Calculated properties

DFT (PBEsol) predicts that a 2D form of ordered GeSe0.5Te0.5 (P21/m) (number of layers: 2) has an electron affinity of 3.54 eV.
DFT (PBE) predicts that the (0001) surface of alpha-Ga2O3 (R-3c) (9.0 Å film) has an electron affinity of 4.44 eV. Experimentally, Ga2O3 (C2/m) has an electron affinity of 4 eV.
DFT (PBE) predicts that a (11-20)-oriented surface of ordered AlP0.5As0.5 (R3m) (film thickness 6.0 Å) has an electron affinity of 5.08 eV.
DFT-LDA gives a sheet of Ga2SeS (remark: doubtful) an electron affinity of 4.31 eV.
PBE+D3 gives a (10-10)-oriented surface of WZ indium monophosphide (film thickness 14.3 Å) an electron affinity of 4.03 eV. When InP (zincblende, F-43m) is measured, the electron affinity is 4.38 eV.
DFT (PBE) predicts that the (001) surface of monoclinic HfO2 (P21/c) (7.8 Å film) has an electron affinity of 2.99 eV. As measured, HfO2 (phase not stated) has an electron affinity of 2.5 eV.
LAK predicts that a (100)-oriented surface of tetragonal zirconium(IV) oxide (film thickness 9.1 Å) has an electron affinity of 2.01 eV. When ZrO2 (phase not stated) is measured, the electron affinity is 2.4 eV.
r2SCAN+D3(BJ) gives a sheet of W3S3TeSe2 (Cm) (1 layer) (remark: doubtful) an electron affinity of 4.25 eV.
HSE06+D3(BJ) predicts that silicon incorporated on the germanium sublattice (SiGe) (site 3 of 3) in a sheet of germanium monophosphide (substituted fraction x = 1/18) has an electron affinity of 3.58 eV.
DFT-LDA gives a sheet of WSTe (R3m) (1 layer) (remark: doubtful) an electron affinity of 3.17 eV.
DFT (PBEsol) gives a (001)-oriented surface of sodium trifluorozincate (Pnma) (film thickness 10.8 Å) an electron affinity of 3.53 eV.
DFT-LDA predicts that a 2D form of nickelous bromide (R-3m) (number of layers: 2) has an electron affinity of 5.54 eV.
optB86b-vdW gives a 2D form of 3R-MoSSe (R3m) (number of layers: 4) (remark: doubtful) an electron affinity of 3.77 eV.
DFT (PBEsol) gives a (100)-oriented surface of alpha-tungstia (P4/ncc) (film thickness 13.1 Å) an electron affinity of 7.50 eV. As measured, WO3 (P21/c) has an electron affinity of 6.4 eV.
DFT-LDA predicts that a 2D form of ordered GaTe0.5Se0.5 (R3m) (number of layers: 2) (remark: doubtful) has an electron affinity of 4.05 eV.
HSE03 gives a (010)-oriented surface of ordered AlP0.4As0.6 (Cm) (film thickness 7.9 Å) an electron affinity of 4.16 eV.